DFT results

* C15H7Cl2N4O2 (P21/c): r2SCAN+D3(BJ) V/N 11.3 Å³ per atom; vs experimental value: volume 11.85 Å³/atom (293 K, diffraction)
* Pb2 Sr1 Te3 (#164): PET-OMAD-S (machine-learned potential) V/N 34.5 Å³ per atom
* Mg2Zn3S5 (I-4m2): HSE06 V/N 21.0 Å³ per atom
* O6 Si2 Zr1 (#5): r2SCAN V/N 15.4 Å³ per atom
* Ge1 O4 Ti1 (#12), ordered C2/m structure with 25% unlike-atom pairs: r2SCAN V/N 10.9 Å³ per atom
* Cd1 Ga1 O1 Y2 (#123): PBEsol V/N 19.8 Å³ per atom
* Ag2 Al4 Cu1 Ir1 (#156): r2SCAN-L V/N 15.9 Å³ per atom
* Al2 Ti1 (#65): PBEsol V/N 15.6 Å³ per atom; vs experimental value: volume 16.09 Å³/atom (diffraction)
* Ga4 Pd2 Sc1 (#166): HSE06 V/N 16.8 Å³ per atom
* Ni6 Sn1 Sr2 (#12), -1% uniaxial deformation along [100]: SevenNet-l3i5 (machine-learned potential) V/N 16.9 Å³ per atom
* Bi2 Ni1 Zr6 (#189): HISS V/N 21.8 Å³ per atom
* Mg2Cd6S5Se3 (P3m1): r2SCAN V/N 26.0 Å³ per atom
* K2MgCoH6 (P-3m1), at 7.5 GPa: r2SCAN+rVV10 V/N 11.0 Å³ per atom
* C10H6Tl2F4N4 (#12), P = 3 GPa: rVV10 V/N 10.8 Å³ per atom
* Cu6 Ta7 (#166): PBEsol V/N 14.7 Å³ per atom
* Ge3 Ni2 (#15): r2SCAN V/N 15.3 Å³ per atom
* Lu3 O1 (#193): PBEsol V/N 20.7 Å³ per atom
* Ba3SiS4O (R3m), at 2 GPa: r2SCAN V/N 26.8 Å³ per atom
* Co1 Ni3 (#187), biaxially strained by +1% in the (0001) plane: N12 V/N 10.6 Å³ per atom
* Cu2 Mn1 S4 Ti1 (#42): HSE06 V/N 19.8 Å³ per atom
* Fe7 Ni2 (#164), biaxially strained by +2.4% in the (0001) plane: PET-OMat-S (machine-learned potential) V/N 11.9 Å³ per atom
* cobalt monoboride (#62): HSE06 V/N 7.4 Å³ per atom; vs experimental value: volume 7.86 Å³/atom (diffraction)
* Ru1 S4 Sr2 (#139), P = 2 GPa: PBEsol V/N 21.5 Å³ per atom
* Al1 Co2 Ta1 (#225), biaxially strained by -1% in the (001) plane: r2SCAN V/N 12.8 Å³ per atom
* CrWMo2C2N2 (P-3m1): MACE-MPA-0 (machine-learned potential) V/N 9.7 Å³ per atom
* Ba1 Cd1 La1 Sr1 Te4 (#74), ordered Imma structure with 50% unlike-atom pairs: SevenNet-0 (machine-learned potential) V/N 36.6 Å³ per atom
* Gd1 P2 Y1 (#166), biaxially strained by +2.4% in the (0001) plane: PBEsol V/N 22.9 Å³ per atom
* CO2 (R-3c): MACE-MPA-0+D3(BJ) (machine-learned potential) V/N 16.2 Å³ per atom; vs experimental value: CO2 (Pa-3): volume 14.82 Å³/atom (150 K, diffraction)
* Mo1 Nb1 Re1 Se8 W1 (#25): rVV10 V/N 21.6 Å³ per atom
* Ca1 Ni1 Si2 (#194), +1% uniaxial deformation along [0001]: r2SCAN+rVV10 V/N 17.2 Å³ per atom
* Ni3 Sb1 (#194), P = 15 GPa: r2SCAN V/N 11.7 Å³ per atom; vs experimental value: Ni3 Sb1 (Pmmn) at ambient pressure: volume 13.02 Å³/atom (diffraction)
* CdHg4Se5 (I-4): vdW-DF2 V/N 33.8 Å³ per atom